DFT results

rutile GeO2 (P42/mnm) by SCAN -> polycrystalline shear modulus G 147 GPa, isotropic modulus of elasticity E 367 GPa, Poisson coefficient ν in the isotropic approximation 0.249, elastic stiffness coefficient c11 319 GPa, elastic stiffness coefficient c12 178 GPa, elastic stiffness coefficient c13 173 GPa; vs measured: shear modulus 150.9 GPa (rutile, 293 K, Hill average of single-crystal elastic constants, ultrasonic pulse), Young's modulus 378 GPa (tetragonal, isotropic average), Poisson's ratio 0.256 (rutile, 293 K, Hill average of single-crystal elastic constants, ultrasonic pulse), C11 337.2 GPa (rutile structure, 298 K), C12 188.2 GPa (single crystal, ultrasonics), C13 187.4 GPa (rutile structure, 298 K)
zinc blende cadmium sulfide by B3LYP -> computed lowest direct bandgap 2.20 eV; vs measured: band gap 2.4 eV (zincblende, 300 K, direct)
KTP-type thallium titanyl phosphate by r2SCAN -> ε_∞ 4.22
YAuGe (P6₃mc) by r²SCAN, corrected for spin-orbit coupling -> formation energy -0.94 eV per atom
zinc blende aluminum arsenide by revTPSS -> atomic volume 22.8 Å^3/atom; vs measured: volume 22.67 Å³/atom (diffraction)
1T-titanium disulfide (P3̄m1) by HSE06+D3 -> computed lowest direct bandgap 1.07 eV
half-Heusler LuPtBi by PBE0 -> θ_D 225 K; vs measured: Debye temperature 190 K (cubic half-Heusler, calorimetric, specific heat)
TlAsSe₂ (P2₁/c) by r²SCAN0 -> a-axis length 6.383 Å, unit-cell parameter b 24.319 Å, lattice parameter c 12.668 Å, beta 108.29 °
α-BiB3O6 (C2) by revTPSS -> atomic volume 11.9 Å^3/atom; vs measured: volume 11.13 Å³/atom (diffraction)
Ba₂CuTeO₆ (C2/m) by RPBE (remark: it relaxed far from the starting structure; in its own antiferromagnetic order) -> magnetic moment per atom 0.00 Bohr magnetons per atom
K3GdF6 (P21/c) by r²SCAN+D4 (remark: the highest polar mode's) -> long-wavelength transverse optical (TO) phonon frequency 380 cm-1
Ru₂TiSi (Fm3̄m) by HSE06 -> computed electronic band gap 0.71 eV; vs measured: band gap 0.24 eV (polycrystal)
CsCl-type ScPd by vdW-DF3-opt2 -> formation energy -0.93 eV per atom; vs measured: formation enthalpy -179 kJ/mol
Bi₂O₂Se (bismuth oxyselenide) (I4/mmm) by r²SCAN+D3 (remark: of the electrons alone, at long wavelengths) -> refractive index 3.31, birefringence Δn 0.417
delafossite silver indium oxide by r2SCAN -> formation energy -1.25 eV per atom
rhombohedral lithium niobate (R3c) by r²SCANh -> computed lowest direct bandgap 4.95 eV; vs measured: smallest direct gap 3.9 eV (single crystal, 298 K, direct transition)
skutterudite CeOs₄P₁₂ by PBE+D3 -> local spin moment on Ce 0.00 μ_B
wurtzite-stannite copper cadmium germanium sulfide by HSE06 -> computed lowest direct bandgap 1.72 eV; vs measured: band gap 2.05 eV (orthorhombic wurtzite-like, quoted from earlier experiment)
LiSrBO₃ (P2₁/c) by r²SCAN+D3 -> atomic volume 11.4 Å^3/atom; vs measured: volume 11.64 Å³/atom (diffraction)
beta-sodium borohydride (P4₂/nmc) by BEEF-vdW -> a-axis length 4.388 Å, lattice parameter c 5.884 Å; vs measured: a = 4.354, c = 5.907 Å (tetragonal, 78 K, body-centred cell, X-ray diffraction)
Ba3Er2P4S16 (Pbcn) by B3LYP -> formation energy -1.33 eV per atom
CoB (cobalt monoboride) (Pnma) by r²SCANh -> computed lowest direct bandgap 0.14 eV
AgIO₃ (silver iodate) (Pca2₁) by HSEsol -> formation energy -0.26 eV per atom; vs measured: formation enthalpy -42.02 kcal/mol (298 K)
hedenbergite (CaFeSi₂O₆) by LAK -> magnetic moment per atom 0.40 Bohr magnetons per atom
TlInP2Se6 (P-1) by HSE06 (remark: it relaxed far from the starting structure) -> formation energy -0.36 eV per atom
RuSe2 (Pa-3) by r2SCAN -> a-axis length 5.971 Å; vs measured: a = 5.92 Å (C2 (pyrite type))
α-hafnium by r2SCAN -> cohesive energy 6.43 eV per atom; vs measured: cohesive energy 6.33 eV per atom (heat of condensation)
Sr₂Co₂O₅ (Ima2) by r²SCAN0 -> computed electronic band gap 3.98 eV
GdPd₃ (Pm3̄m) by r²SCAN+rVV10 -> a-axis length 4.093 Å; vs measured: a = 4.08 Å (diffraction)
LiCa₃OsO₆ (R3̄c) by revPBE+D3 -> longitudinal acoustic velocity (v_L) 5.97 km/s, transverse sound velocity 3.38 km/s, θ_D 488 K
Sn₂P₂Se₆ (tin selenohypodiphosphate) (P2₁/c) by r²SCANh -> computed lowest direct bandgap 2.18 eV; vs measured: band gap 1.73 eV (single crystal)
spinel mercury chromium sulfide by BLYP -> atomic volume 20.9 Å^3/atom